CaMn₂GeN₄ in Pc was studied in r2SCAN, where its formation enthalpy equals -0.54 eV atom⁻¹.

LiBa₃Sc₂GaAs₂O₅ in I-4m2 (light: sun, lifetime: 1, gap: HSE06, bands: semilocal) was studied in a photovoltaic cell's simulation (drift-diffusion, with HSE06's gap and AMSET on r2SCAN's bands), where its η_cell under solar irradiation equals 15.9 %, its open-circuit voltage (V_OC) in sunlight equals 0.74 V, its I_sc per watt of incident sunlight equals 282 mA/W and its fill factor under solar illumination equals 76 %.

Within r2SCAN, MgSiO3 in Pbcn is found to have a net magnetization of 0.00 Bohr magnetons per atom.

Within r2SCAN+U, Y₂Co(SO₄)₂(TeO₃)₂ in P-1 is found to have an atomic volume of 13.6 A^3/atom.

Within r2SCAN, ZrFe₅Ge in Cmcm is found to have a formation enthalpy of -0.05 eV atom⁻¹.

Within HSE06, FeVS2 in C2/c is found to have a mean AM spin splitting at the HSE06 level of 0.044 eV.

Cd2TeSe in I-42d was studied in r2SCAN+rVV10, where its G equals 14 GPa and its tensile modulus equals 38 GPa.

Zr₂Nb₄Fe₇ in R-3m (double counting: fixed, bands: pbesol, kelvin: 600) was studied in PBEsol+DMFT at 600 K with a fixed double counting, paramagnetic, where its DMFT-calculated electronic gap of the paramagnet equals 0.0 eV, its m*/m_DFT from DMFT equals 2.26, its DMFT-calculated electronic heat capacity coefficient per f.u. equals 160.0 mJ/(mol K²), its maximum persistent local magnetic moment along one axis in the paramagnetic state (DMFT) equals 1.09 μ_B and its maximum instantaneous local moment along a single axis (DMFT) equals 2.09 μ_B.

K₂TiTaS₄ in P6₃/mmc was studied in r2SCAN (remark: the magnetic order is undecided), where its net magnetization equals 0.00 Bohr magnetons per atom.

The (101) surface of YZrMn2C2 in P-4m2 was studied in r2SCAN+rVV10, where its surface formation energy equals 2.05 J/m^2.

When YBO3 (Cmcm) is measured, the volume is 10.89 Å³/atom (diffraction). YBO3 in Pnma was studied in r2SCAN, where its atomic volume equals 12.0 A^3/atom.

Within r2SCAN, CoPd₂Te₂ in Ibam is found to have a G of 40 GPa and a tensile modulus of 107 GPa.

As measured, FeP3O9 (amorphous) has a density of 2.8 g/cm³ (melt-quenched glass). C-type FeP₃O₉ was studied in r2SCAN+U, where its crystallographic density D_x equals 3.05 g/cc and its energy relative to the most stable decomposition products equals -67 meV per atom.

Within r2SCAN, Ga₅Ge₂Bi in R-3m is found to have an atomic volume of 20.9 A^3/atom.

Within r2SCAN+rVV10, LiFeSe₂ in P-42m is found to have a crystallographic density D_x of 3.70 g/cc and a crystal binding energy relative to isolated atoms of 3.74 eV atom⁻¹.

Cs₂BaTiSe₅ in P2₁2₁2₁ was studied in HSE06, where its theoretical band gap equals 1.48 eV.

Within r2SCAN, BaCuGaP₂ in P2₁/c is found to have an atomic volume of 20.5 A^3/atom.

Within r2SCAN, GaZr₃N₅ in Cmc2₁ is found to have a net magnetization of 0.00 Bohr magnetons per atom.

Within r2SCAN, LiNbFeAl in F-43m is found to have a formation enthalpy of -0.14 eV atom⁻¹.

NiSb₂Te₅ in P1 was studied in r2SCAN+rVV10, where its atomic volume equals 30.1 A^3/atom.

MnGeTeO₆ in P-31c was studied in HSE06+D3, where its theoretical smallest direct gap equals 3.46 eV and its crystallographic density D_x equals 5.88 g/cc.

Na-ordered P2-NaCo₂O₄ in Pmmn was studied in r2SCAN+U, where its formation enthalpy equals -1.33 eV atom⁻¹.

Within r2SCAN, K₃Ta₂TcO₈F in Cmmm is found to have a formation enthalpy of -2.65 eV atom⁻¹.

TiV₂O₆ in P4₁2₁2 was studied in r2SCAN+U (remark: the magnetic order is undecided), where its maximum local magnetic moment equals 0.77 μ_B, its saturation magnetic polarisation J_s equals 0.23 T and its min(E_non-FM) − E_FM equals 0.0 meV per magnetic atom.